Simulation summary

Task: estimate the r²SCAN0 result for vanadium at the tungsten position (next to 6 Se) in W$_3$MoSe$_3$Te$_5$ (space group P3m1) (1 in 9) (remark: doubtful).
Answer: net μ$_{spin}$ per cell 1 Bohr magnetons and highest spin magnetic moment among all atomic sites 1.759 Bohr magnetons

Q: What does MACE-MPA-0 (machine-learned potential) give for a neutral vacant calcium site in Ca$_2$Au$_3$Zn$_6$ (space group P31m) (33-atom cell, from the pure elements)?
A: The energy of formation is 2.67 eV.

Q: What does HSEsol give for NbMoCo$_4$(10-10) (space group P-3m1) (8.1 Å film) (remark: doubtful)?
A: The highest spin magnetic moment among all atomic sites is 2.043 Bohr magnetons.

Task: estimate the r²SCAN+SOC result for a neutral vacant calcium site (5-fold site) in Ca$_4$Pt$_3$ (space group R-3m) (28-atom cell).
Answer: electronic density of states near the Fermi level (within about 0.4 eV) 0.334 states/eV per atom

Q: What does DFT (r2SCAN) give for rubidium hexafluorobismuthate(11-20) (space group R-3) (7.8 Å film)?
A: The computed minimum direct band gap is 4.094 eV.

Task: estimate the hybrid DFT (HSE06) result for Ga$_4$Al$_2$N$_5$P (space group R3).
Answer: computed widest DOS gap near the Fermi level E$_F$ 3.024 eV and computed HOMO-LUMO gap 3.024 eV

Task: estimate the r²SCAN+SOC result for a neutral vacant copper site (site 2 of 3) in Pt$_6$AuCu$_5$ (space group Immm) (36-atom cell, from the pure elements) (remark: doubtful: it includes the strain energy of another functional's geometry).
Answer: energy of formation 1.47 eV

Q: What does DFT (r2SCAN) give for Ti$_4$Pd$_4$Au$_3$ (space group I4/mmm)?
A: The formation energy from the elements is -0.61 eV atom⁻¹.

Q: What does DFT (PBEsol) give for lanthanum at the terbium position in terbium hexaboride (space group Pm-3m) (1 in 4)?
A: The spin polarization P close to the Fermi level is -85.71 %, the net μ$_{spin}$ per cell is 16.65 Bohr magnetons and the highest spin magnetic moment among all atomic sites is 5.627 Bohr magnetons.

Q: What does DFT (PBEsol) give for MnPd$_8$(110) (space group I4/mmm) (11.6 Å film)?
A: The surface energy σ is 1.85 J m-2.

Task: estimate the hybrid DFT (HSE06) result for the (100) surface of Ti5In (space group Cmmm) (8.2 Å film).
Answer: electronic density of states near the Fermi level (within about 0.2 eV) 0.848 states/eV per atom

Task: estimate the r²SCAN+SOC result for Ag3Pd2Sn (space group C2).
Answer: volume 17.1 Å³/atom

Q: What does DFT-LDA give for NiCuSb$_2$(11-20) (space group P-3m1) (14.2 Å film)?
A: The WF is 4.79 eV.

Q: What does DFT (PBEsol) give for a neutral Cu-on-Ni antisite in Co2NiCu5 (space group Pmm2) (32-atom cell)?
A: The electronic density of states near the Fermi level (within about 0.4 eV) is 0.730 states/eV per atom, the spin polarization P close to the Fermi level is -42.33 %, the net μ$_{spin}$ per cell is 12.82 Bohr magnetons and the highest spin magnetic moment among all atomic sites is 1.607 Bohr magnetons.

Q: What does PET-OMat-S (machine-learned potential) give for Nb6Mn5Ru (space group Immm)?
A: The frequency of the lowest Γ-point optical mode (negative values denote imaginary frequencies) is 127.1 1/cm.

Q: What does BLYP give for CuAu$_5$Sn$_4$(110) (space group I4) (5.9 Å film) (remark: doubtful)?
A: The electronic density of states near the Fermi level (within about 0.2 eV) is 0.369 states/eV per atom.

Q: What does DFT-LDA give for SrTcO$_3$(100) (space group C2/m) (12.2 Å film)?
A: The EA is 3.10 eV.

Task: estimate the r²SCAN-L result for HfSe$_4$ (space group P4/mcc).
Answer: formation energy from the elements -0.82 eV atom⁻¹

Q: What does hybrid DFT (HSE06) give for the (10-10) surface of ZrTaAlC (space group P63mc) (5.5 Å film)?
A: The computed VBM–CBM gap is 0.00 eV.

Task: estimate the r²SCAN+SOC result for calcium at the lanthanum position (site 2 of 2) in La$_6$IrCoPt$_2$ (space group R3) (1 in 24).
Answer: electronic density of states near the Fermi level (within about 0.4 eV) 0.741 states/eV per atom

Q: What does r²SCAN+SOC give for Zr$_3$NbC$_2$N$_2$(11-20) (space group R-3m) (6.4 Å film) (remark: doubtful: it includes the strain energy of another functional's geometry)?
A: The surface energy σ is 3.09 J m-2.

In the lab, BaMoO4 (I41/a) shows an optical gap of 4.43 eV (at an unstated temperature, by optical absorption, on a single crystal).
Q: What does GW (G0W0@HSE06) give for manganese at the molybdenum position in scheelite-type barium molybdate(VI) (1 in 4) (remark: doubtful)?
A: The computed widest DOS gap near the Fermi level E$_F$ is 3.233 eV.

Task: estimate the r²SCAN+rVV10 result for CuFeSb(100) (space group P4/nmm) (9.6 Å film) (remark: doubtful: it includes the strain energy of another functional's geometry).
Answer: surface energy σ 1.35 J m-2

Task: estimate the HISS result for LaCN$_2$F(110) (space group P2$_1$/m) (12.6 Å film).
Answer: computed minimum direct band gap 4.974 eV